DFT results

Crystal & Symmetry & Case & Theory & Remark & Calculated band gap [eV] & expt. \\
\hline
tetragonal Co$_{2}$MoSi$_{3}$ & P$\bar{4}$m2, No. 115 & - & PBEsol & - & 0.00 & - \\
trigonal BaCaZn$_{2}$Cd$_{2}$ & P$\bar{3}$m1, No. 164 & - & HSE06 & - & 0.00 & - \\
alpha-Zr$_{2}$N$_{2}$S & - & [0001] axis strained uniaxially by -2.4% & HSE06 & - & 1.51 & Zr2N2S (P63/mmc): optical gap 2.9 eV (film, nanostructure, 99 nm, ellipsometry) \\
BaSnAs & P21/m & - & PBEsol & doubtful: it relaxed to a cell whose proportions differ from the given one's by over 8% & 0.00 & - \\
tetragonal TiMoZn$_{4}$ & P4/mmm, No. 123 & - & HSE06 & - & 0.00 & - \\
cubic MgTi$_{3}$N & Pm$\bar{3}$m, No. 221 & - & HISS+SOC & - & 0.00 & - \\
HfSi2 & Cmcm & on the lattice of NbSi2 & HSE06 & - & 0.00 & unstrained HfSi2 (Cmcm): band gap 0 eV (metallic, no gap) \\
YSeO & Cmce & - & ωB97X & - & 5.71 & - \\
Rb2PbF2Cl2 & I4/mmm & - & r2SCAN & - & 3.83 & - \\
Zr3S4Te2 & P3m1 & -2% biaxial strain in the (0001) plane & HSE12s & - & 0.00 & - \\
trigonal Cs$_{4}$Sn$_{3}$PbSb$_{4}$ & P3m1, No. 156 & biaxially strained by -0.8% in the (10$\bar{1}$0) plane & HSE06 & - & 0.48 & - \\
tetragonal YPdRhGe$_{2}$ & I$\bar{4}$m2, No. 119 & - & HSE06 & - & 0.00 & - \\
tetragonal HfIr & P4/mmm, No. 123 & - & HSEsol & - & 0.00 & - \\
tetragonal ScPd$_{5}$Al$_{4}$ & P4/mmm, No. 123 & - & LDA & - & 0.00 & - \\
orthorhombic indium oxide & Pbcn, No. 60 & [010] axis strained uniaxially by -1.5% & r2SCAN & - & 1.60 & unstrained In2O3 (Ia-3): band gap 2.62 eV (single crystal, indirect forbidden transition, optical absorption) \\
monoclinic hafnium oxide & - & [100] axis strained uniaxially by -3.6% & HSE06 & - & 5.72 & unstrained HfO2 (monoclinic, P21/c): band gap 5.7 eV \\